Calculated properties

* tetragonal Bi₂OS₂ [P4/nmm], -2.25% equibiaxial strain in (001): rev-vdW-DF2 volume 21.5 Å³/atom
* monoclinic ordered Zn₀.₂Cd₀.₂Hg₀.₆S₀.₄Te₀.₆ [Pm], -1% equibiaxial strain in (001): SOGGA volume 28.5 Å³/atom
* trigonal GeSi₈C₃ [P3m1]: DFT-r2SCAN volume 15.0 Å³/atom
* rhombohedral Ga₂Hf₅C₃ [R-3m], +1.6% equibiaxial strain in (10-10): DFT-r2SCAN volume 15.8 Å³/atom
* cubic NiIrMo₂Si₂ [F-43m]: DFT-r2SCAN volume 15.4 Å³/atom
* tetragonal Co₂Pt₅Zr [I4/mmm], ISPIN = 1: DFT-r2SCAN volume 14.6 Å³/atom
* monoclinic ordered ZnSi₀.₂₅Ge₀.₇₅O₃ [Cm]: DFT-HSE06 volume 13.9 Å³/atom
* monoclinic Ni₂CoFeB₄ [Pm]: DFT-r2SCAN volume 7.7 Å³/atom
* trigonal TaVCS₂ [P3m1]: r²SCAN+rVV10 volume 14.8 Å³/atom
* tetragonal Pd₂B [I4/mcm]: MS-B86bl volume 11.6 Å³/atom; vs measured: Pd2B (Pnnm): volume = 12.47 Å³/atom (diffraction)
* antiperovskite AlTi₃N: DFT-PBEsol volume 13.6 Å³/atom
* monoclinic ordered Zr₀.₅Ti₀.₅Se₂ [P2/m], -2% equibiaxial strain in (001): DFT (LDA) volume 21.2 Å³/atom; vs measured: unstrained Zr0.5Ti0.5Se2 (P2/m): volume = 23.13 Å³/atom (diffraction)
* orthorhombic CoV₁₁ [Immm], [001] axis strained uniaxially by -1.2%: DFT-HSE06 volume 12.7 Å³/atom
* orthorhombic Co₅Fe₃ [Pmmm]: DFT-PBEsol volume 10.8 Å³/atom
* monoclinic Fe₆Mn [C2/m], [010] axis strained uniaxially by +1%: MEAM (force field) (remark: not the ground state) volume 11.9 Å³/atom
* orthorhombic Co₃Ir [Imm2]: PET-OMat-S (machine-learned potential) volume 11.9 Å³/atom
* Sr2LaO3F [P4/nmm]: DFT-PBEsol volume 18.9 Å³/atom
* tetragonal AlPd₃ [I4/mmm]: MEAM (force field) volume 13.9 Å³/atom
* orthorhombic Ti₁₂CO₃N₂ [Cmm2]: DFT-PBEsol volume 12.1 Å³/atom
* monoclinic SnCaK₂Se₄ [P2/m]: optPBE-vdW volume 29.5 Å³/atom
* TlBiS2 [R3m]: PET-OMat-S (machine-learned potential) volume 28.1 Å³/atom; vs measured: TlBiS2 (R-3m): volume = 26.59 Å³/atom (295 K, diffraction)
* rhombohedral SnLa₂MgO₆ [R-3]: DFT-r2SCAN volume 12.9 Å³/atom
* orthorhombic ordered LaGe₀.₂₅Si₀.₇₅ [Pmm2]: HISS volume 26.0 Å³/atom
* orthorhombic Pu₂SOF₂ [I222]: DFT-PBEsol volume 16.6 Å³/atom
* orthorhombic Al₄Ag₅ [Immm], +2.4% equibiaxial strain in (010): EAM (force field) volume 17.2 Å³/atom
* tetragonal P [P4₂/mnm]: SCAN+rVV10 volume 18.6 Å³/atom; vs measured: P (Cmce): volume = 19.03 Å³/atom (293 K, diffraction)
* hexagonal TaHf₂B₆ [P6/mmm]: DFT-HSE06 volume 9.5 Å³/atom
* hexagonal TaC [P6₃/mmc]: DFT-r2SCAN volume 13.1 Å³/atom; vs measured: TaC (Fm-3m): volume = 11.04 Å³/atom (diffraction)
* orthorhombic Al₃BP₃Sb [Amm2]: OFR2 volume 19.9 Å³/atom
* orthorhombic Zn₂Sn₅Se₃Te₄ [Imm2]: DFT-r2SCAN volume 28.7 Å³/atom
* trigonal Mo₂NbS₃Se₃ [P3m1]: r²SCAN+D3(BJ) volume 19.5 Å³/atom
* tetragonal Pd₅Pt₂Co₃ [P4/mmm]: DFT-PBEsol volume 13.5 Å³/atom